Calculated properties

1. H₄MnO₂Br₂ [C2/m], +3% uniaxial strain along [010]: PBEsol (remark: not the ground state) magnetic moment per atom 0.6 μB per atom
2. δ-WN [P-6m2]: RPBE cell volume per atom 10 Å^3/atom [observed: volume 10.23 Å³/atom (diffraction)]
3. HfTi3O8 [Cm], +1.2% biaxial strain in the (001) plane: PBEsol unit-cell parameter a 12.64 angstrom, unit cell dimension b 3.881 angstrom, lattice constant c 8.735 angstrom, mass density 4.934 g/cm^3, avg. NN distance r_NN 1.863 angstrom, smallest first-neighbour distance of oxygen 1.745 angstrom
4. AuGaGeTe4 [Aem2]: PBEsol (remark: doubtful: it includes the strain energy of another functional's geometry) E_form 0.0 eV atom⁻¹
5. Ni3In2Sb2 [C2/m], -1.5% biaxial strain in the (001) plane: PBEsol cell volume per atom 17 Å^3/atom
6. TiSTe, sheet: r2SCAN+SOC (remark: doubtful) density of electronic states g(E) within roughly 0.2 eV on either side of the Fermi level 0.280 states/eV per atom
7. GaSn₃ [Fm3̄m], at 3 GPa: TPSS density of electronic states g(E) within roughly 0.2 eV on either side of the Fermi level 0.567 states/eV per atom
8. PtNiAgCu₅ [Pmm2], +1.5% uniaxial strain along [001], other dimensions held: PBEsol density of electronic states g(E) within roughly 0.2 eV on either side of the Fermi level 0.479 states/eV per atom, E_strained − E_unstrained 1.677 meV/atom, uniaxial tensile stress (negative in compression) 3.144 GPa